Computed values

When BiSbO4 (C2/c) at ambient pressure is measured, the highest zone-centre phonon is 783 cm⁻¹ (powder, Raman). SevenNet-l3i5+D3(BJ) (machine-learned potential) gives BiSbO4 (space group Cmmm) (pressure: 4 GPa) (remark: without LO-TO splitting) a highest Γ-point phonon frequency of 709 cm-1.
MACE-MPA-0 (machine-learned potential) gives CSi9 (space group R3m) (remark: without LO-TO splitting) a highest Γ-point phonon frequency of 627 cm-1.
PBE gives BaPtPb (space group P-6m2) (remark: without LO-TO splitting) a highest Γ-point phonon frequency of 123 cm-1.
r²SCAN gives ZnHgSe2 (space group R3m) (remark: without LO-TO splitting) a highest Γ-point phonon frequency of 210 cm-1.
SevenNet-l3i5+D3(BJ) (machine-learned potential) predicts that RbCsF2 (space group P4/mmm) (remark: without LO-TO splitting) has a highest Γ-point phonon frequency of 158 cm-1.
PET-MAD-S 1.6 (machine-learned potential) predicts that ZnCdMg2O4 (space group P4/mmm) (remark: without LO-TO splitting) has a highest Γ-point phonon frequency of 576 cm-1.
PBEsol gives a sheet of MnBr2 (+1% biaxial strain in its plane) (remark: without LO-TO splitting) a highest Γ-point phonon frequency of 234 cm-1.
Experimentally, Si0.75Ge0.25 (diamond-type random alloy, Fd-3m) has a highest zone-centre phonon of 502 cm⁻¹ (film, 300 K, Raman scattering). GFN1-xTB (tight binding) predicts that GeSi3 (space group Pmn21) (remark: without LO-TO splitting) has a highest Γ-point phonon frequency of 440 cm-1.
PBEsol gives AlGaN2 (space group P3m1) (remark: without LO-TO splitting) a highest Γ-point phonon frequency of 767 cm-1.
PBEsol gives SnTiBa2O6 (space group Amm2) ([100] axis strained uniaxially by +2.4%) (remark: without LO-TO splitting) a highest Γ-point phonon frequency of 682 cm-1.
PBE gives AlNi2W (space group Fm-3m) (same cell size and shape as TiNi2Al) (remark: without LO-TO splitting) a highest Γ-point phonon frequency of 301 cm-1.
revPBE gives CsCl-type AlCo (pressure: 10 GPa) (remark: without LO-TO splitting) a highest Γ-point phonon frequency of 350 cm-1.